Simulation summary

TiMoS₃ in P2₁/m
functional: r2SCAN
volume: 17.0 Å^3/atom

CaIn₂O₄ in Fd3̄m
functional: r2SCAN
volume: 14.3 Å^3/atom

CaGaSn in P6₃/mmc
functional: rev-vdW-DF2
volume: 25.4 Å^3/atom

Gd₂BiO₂ in I4/mmm
functional: r2SCAN
volume: 20.8 Å^3/atom

ZnCoSi2O6 in C2/c
functional: r2SCAN+U
volume: 11.0 Å^3/atom

CrTi3Te6 in C2/m
functional: r2SCAN
volume: 26.4 Å^3/atom

Ni₂AlSi₃ in P4̄m2
functional: r2SCAN
volume: 13.2 Å^3/atom

LiMg3Hg in Cmcm
functional: r2SCAN
volume: 19.6 Å^3/atom

Zn2TeS in I-42d
functional: r2SCAN
volume: 23.7 Å^3/atom

NiTe2O5 in Pnma
functional: r2SCAN+U
volume: 14.4 Å^3/atom
measured: volume 14.20 Å³/atom (diffraction)

AgCuHgSnS₄ in I4̄
functional: r2SCAN+rVV10
volume: 22.6 Å^3/atom

trirutile LiFe₂F₆ in P4₂nm
functional: r2SCAN+U
volume: 11.2 Å^3/atom
measured: volume 11.34 Å³/atom (diffraction)

TlTiSbO₆ in P312
functional: r2SCAN
volume: 12.3 Å^3/atom

Sm₂MgSe₄ in Fd3̄m
functional: r2SCAN
volume: 29.4 Å^3/atom

KHgSb in P63/mmc
functional: r2SCAN+rVV10
volume: 33.5 Å^3/atom

BaPtIn₃ in I4mm
functional: r2SCAN
volume: 26.9 Å^3/atom

In2Ti2O7 in Fd-3m
functional: HSE06
volume: 11.1 Å^3/atom

YAu₂Si₂ in I4/mmm
functional: r2SCAN
volume: 18.4 Å^3/atom

GdCoRu in Imma
functional: r2SCAN
volume: 17.0 Å^3/atom

Ti₈Nb in P6/mmm
functional: PBEsol
volume: 16.6 Å^3/atom

Pt₅ZnAl₂ in Cmmm
functional: r2SCAN
volume: 14.6 Å^3/atom

Heusler Co₂MnGe
functional: r2SCAN
volume: 11.5 Å^3/atom

Ba₈Rh₂H in C2/m
functional: r2SCAN+rVV10
volume: 44.9 Å^3/atom

Nb₄BeC₂ in Cmcm
functional: r2SCAN
volume: 13.1 Å^3/atom